Calculated properties

- Ag5Au (No. 47): BEEF-vdW volume 18.6 Å³ per atom
- AlBInP3 (No. 156): HSE06 volume 19.1 Å³ per atom
- Ta2Li (P21/m): LDA volume 16.9 Å³ per atom
- HfNb2 (P-6m2): HSE06 volume 19.4 Å³ per atom
- Ag3Al2GaSe6 (P31m): rev-vdW-DF2 volume 21.7 Å³ per atom
- Sn2PbSiO8 (C2/m): PET-MAD-S 1.6 (machine-learned potential) volume 11.3 Å³ per atom
- CoGaMn2 (No. 216), (111) plane strained biaxially by +2.4%: HSE06 (remark: doubtful) volume 15.5 Å³ per atom
- β-zirconium monosilicide: r²SCAN volume 17.6 Å³ per atom [experiment: volume 17.49 Å³/atom (diffraction)]
- Cs2I6MnSr (No. 225): r²SCAN volume 45.7 Å³ per atom
- Ti2MnFePt4 (Cmmm): PET-OMat-S (machine-learned potential) volume 14.5 Å³ per atom
- Cd3Hg3Se2S4 (Cm): r²SCAN volume 26.8 Å³ per atom
- CaBi2S4 (R-3m): r²SCAN+rVV10 volume 25.4 Å³ per atom
- PbSe6Sn5 (No. 12): r²SCAN+rVV10 volume 27.1 Å³ per atom
- BrI3Sn (No. 4), at 2 gigapascals: PET-OMAD-S+D3(BJ) (machine-learned potential) volume 33.5 Å³ per atom
- Ni4Au (C2/m): HSEsol volume 12.4 Å³ per atom
- CdHgTe2 (R3m): PET-MAD-S 1.6 (machine-learned potential) volume 35.4 Å³ per atom
- Cs2SiGeH6 (Pm): MACE-MPA-0+D3(BJ) (machine-learned potential) (remark: doubtful: it relaxed to a cell whose proportions differ from the given one's by over 8%) volume 19.9 Å³ per atom
- C3Hf2Ti (No. 139): HSE06 volume 11.7 Å³ per atom
- TaNbNi4Al6 (I4/mmm): HISS volume 13.2 Å³ per atom
- Cu3La6Ni (No. 38): MACE-MPA-0 (machine-learned potential) volume 26.5 Å³ per atom
- C3Si2Zr (No. 25): PET-MAD-S 1.6 (machine-learned potential) volume 12.2 Å³ per atom
- Hg3S2Se (No. 44): Stillinger-Weber (force field) volume 26.1 Å³ per atom
- Hf2Pt3 (I4/mmm): GGA-PBEsol volume 17.3 Å³ per atom
- Mg3Sc4Hf (P4/mmm): PET-OMat-S (machine-learned potential) volume 23.5 Å³ per atom
- Mo3NbW4 (No. 8): GGA-PBEsol volume 15.7 Å³ per atom
- BiSbTe5 (No. 8), uniaxially strained by -1% along [010]: rVV10 volume 37.2 Å³ per atom
- ScBiS2 (C2/c), -2.4% uniaxial strain along [010]: GGA-PBEsol volume 23.6 Å³ per atom
- chromium disilicide (No. 123): OFR2 (remark: not the ground state) volume 13.4 Å³ per atom [experiment: CrSi2 (P6422): volume 12.02 Å³/atom (diffraction)]
- Ga5P2Sb3 (Imm2): PET-MAD-S 1.6 (machine-learned potential) volume 25.1 Å³ per atom
- HfLuO6Ta (No. 102): r²SCAN+D3(BJ)-ATM volume 12.6 Å³ per atom
- ZrTa2Mo (P4/mmm): PET-OMat-S (machine-learned potential) volume 18.8 Å³ per atom
- AgMg4Zr (No. 123): SCAN+rVV10 volume 20.4 Å³ per atom